Simulation summary

tetragonal NbRu2RhAl2 (P4mm, #99), point defect Au_Ru (8-fold site), 1 of 8 replaced; PBEsol (remark: doubtful); substitution energy E_sub 0.4 eV
tetragonal LaZn3Al (I4mm, #107); PBEsol; wavenumber of the lowest-lying optical phonon at the Brillouin zone centre (negative if imaginary) 66.63 cm⁻¹
hexagonal La3RuIn(10-10) surface (P63/mmc, #194), slab thickness = 6.5 Å; PBEsol; vacuum work function 3.1 eV
NaAgIn2Te4 (I-42m), (100) surface, 6.4 Å film; r²SCAN+rVV10; E_vac − E_CBM 4.0 eV
tetragonal Ti2IrSi2(100) surface (P4/mbm, #127), slab thickness = 6.1 Å; HISS; computed band gap E_g 0.0 eV
delafossite AgAlO2 (R-3m), S substituting for O, 1 in 26; PBE0 (remark: doubtful: the cell isn't fully relaxed); computed largest spacing between adjacent energy levels near the Fermi level 3.429 eV; computed ε(lowest unoccupied) − ε(highest occupied) 3.429 eV; vs experimental value: undoped AgAlO2 (3-layer polytype, R-3m): band gap = 3.2 eV (powder, diffuse reflectance)
NaScP2S6 (Fdd2), Zr substituting for Sc, 1 in 4; optPBE-vdW; computed largest spacing between adjacent energy levels near the Fermi level 2.199 eV; computed ε(lowest unoccupied) − ε(highest occupied) 0.286 eV
tetragonal CsMgBi(100) surface (P4/nmm, #129), slab thickness = 5.0 Å; BLYP+D3(BJ); computed minimum direct band gap 1.208 eV
monoclinic CsKLi2TiSe4 (P2, #3); HSE06; strong-absorption onset (α = 10 μm⁻¹) 3.534 eV; reflectance R at λ = 589 nm 13.74 %; refractive index at 589 nm 2.178; 589 nm extinction coefficient 0.000; refractive index at 193 nm 2.216; 193 nm extinction coefficient 1.278
tetragonal VGeO4(110) surface (I41md, #109), slab thickness = 8.9 Å; mBEEF; E_vac − E_CBM 5.9 eV
monoclinic Pb4SSeTe2(010) surface (Cm, #8), slab thickness = 4.4 Å; HSE06; computed band gap E_g 1.8 eV
Y2CrMnO6 (P21/c), (010) surface, 11.3 Å film; PBEsol (remark: not the ground state); E_vac − E_CBM 3.8 eV
tetragonal Ca2Zn3Ga4Al (P-4m2, #115), point defect V_Zn^0 (8-fold site), vs. pure elements, 30 atoms/cell; HSE06 (remark: doubtful: it includes the strain energy of another functional's geometry); E_form 1.4 eV
monoclinic BeP2 (C2/c, #15), point defect Mg_P (site 2 of 5), 1 of 32 replaced; r²SCAN+rVV10; substitution energy E_sub 2.7 eV
rhombohedral NaScS2 (R-3m, #166); TM; computed band gap E_g 1.8 eV
trigonal BaLaAl2Ge2 (P-3m1, #164), point defect Al_Ge^0, periodic cell with 54 atoms; HISS (remark: doubtful: the cells may differ in a second way, such as a distortion that only some of them made, so their differences needn't come from the stated change); DOS within ~0.4 eV of E_F 0.339 states/eV per atom
kyanite (Al2SiO5), point defect Bi_Si (site 1 of 2), 1 of 4 replaced; DD-RSH-CAM; computed ε(lowest unoccupied) − ε(highest occupied) 3.447 eV; net spin magnetisation per cell 1 Bohr magnetons; largest local magnetic moment (spin contribution) 0.298 Bohr magnetons
orthorhombic Pt5Zn3 (Cmmm, #65); OFR2 (remark: doubtful: it includes the strain energy of another functional's geometry); enthalpy of formation -0.4 eV per atom
cubic Hf8PtAu15Al8 (F-43m, #216); HSEsol (remark: doubtful); DOS within ~0.4 eV of E_F 0.195 states/eV per atom
monoclinic Pb4SnSe2Te3 (C2/m, #12); SevenNet-l3i5 (machine-learned potential); enthalpy of formation -0.4 eV per atom
hexagonal Zr3RhNi2Ga3(10-10) surface (P-62m, #189), slab thickness = 17.9 Å; vdW-DF2 (remark: doubtful: it includes the strain energy of another functional's geometry); E_surf 1.6 J m⁻²
BaPtCu (P-6m2), neutral B interstitial, 24-atom cell, from the pure elements; r2SCAN; E_form 1.2 eV
ZrWMo2S8 (P3m1), Bi substituting for Zr, 1 in 4; r²SCAN+rVV10; substitution energy E_sub 5.8 eV
tetragonal MgCdZn2O4(100) surface (I-4m2, #119), slab thickness = 6.6 Å; r²SCAN+D3(BJ) (remark: doubtful: it includes the strain energy of another functional's geometry); E_surf 1.0 J m⁻²